DFT results

- MnAlF5 (Immm, No. 71), +2.4% biaxial strain in the (100) plane, other dimensions held: DFT-r2SCAN magnetization M 0.71 μB/atom
- FePd (I41/amd): OFR2 magnetization M 1.66 μB/atom; vs experiment: Fe0.5Pd0.5 (alloy, Fm-3m): saturation moment per atom 1.586 μB
- Co4Zn (I4/m, No. 87), at 12 GPa: DFT-PBEsol magnetization M 1.13 μB/atom
- Ti2NiAg (Fm-3m, No. 225), on the lattice of Sc2NiAg: DFT-HSE06 magnetization M 0.80 μB/atom
- FeGe2 (Fmmm, No. 69): DFT-r2SCAN magnetization M 0.00 μB/atom
- Mg2MnHgTe4 (P3m1, No. 156), on the lattice of Mg2CdHgTe4: WC magnetization M 0.62 μB/atom
- RhCo3Pt2 (P2/m, No. 10): DFT-r2SCAN magnetization M 1.37 μB/atom
- Ti2CoH2 (I4/mmm): DFT-HSE06 magnetization M 0.21 μB/atom
- Fe6SnGe (P4/mmm, No. 123): DFT-HSE06 magnetization M 2.15 μB/atom
- CrGeSTe (R-3m): DFT-HSE06 (remark: doubtful: it relaxed to a cell whose proportions differ from the given one's by over 8%) magnetization M 1.00 μB/atom
- Ni2Ag3 (R-3m, No. 166): r2SCAN+rVV10 (remark: doubtful) magnetization M 0.27 μB/atom
- Ta2Ti2CN3 (P3m1, No. 156), on the lattice of Ta2W2CN3: PBEsol+SOC magnetization M 0.15 μB/atom
- L12 Ni3Fe: TM magnetization M 1.24 μB/atom; vs experiment: saturation moment per atom 1.183 μB (magnetic induction)
- Gd3ScC (Pm-3m, No. 221), on the lattice of Gd3ScO: TM (remark: doubtful) magnetization M 4.60 μB/atom
- NbNiCo4 (F-43m, No. 216): LDA (VWN) magnetization M 0.59 μB/atom
- Ti2CuPd5 (I4/mmm), -3.6% biaxial strain in the (001) plane, other dimensions held: DFT-r2SCAN (remark: doubtful: two programs disagree under PBEsol) magnetization M 0.14 μB/atom
- FeTaF6 (Fm-3m), +1% uniaxial strain along [001]: r2SCAN+rVV10 magnetization M 0.38 μB/atom
- PrYO2 (R-3m, No. 166): DFT-r2SCAN (remark: doubtful: the cell isn't fully relaxed) magnetization M 0.51 μB/atom
- Co5Pt (Cmmm, No. 65): rVV10 magnetization M 1.41 μB/atom
- Cu3Au-type MnNi3, +1% uniaxial strain along [001]: r2SCAN+rVV10 magnetization M 1.38 μB/atom; vs experiment: unstrained MnNi3 (Cu3Au(L1_2) type, ordered, Pm-3m): saturation moment per atom 1.1 μB (extrapolated to 0 K, highest reported value)
- SrLaNi2N2 (P-4m2, No. 115): DFT-HSE06 magnetization M 0.17 μB/atom
- Ti2V3S4Se6 (P3m1, No. 156), on the lattice of Ti2Sn3S4Se6: rVV10 magnetization M 0.22 μB/atom
- Sr2MnPbTe4 (P2/m): DFT-HSE06 magnetization M 0.62 μB/atom
- TiNiCo4 (F-43m, No. 216), on the lattice of TiIrCo4: rev-vdW-DF2 (remark: doubtful) magnetization M 0.91 μB/atom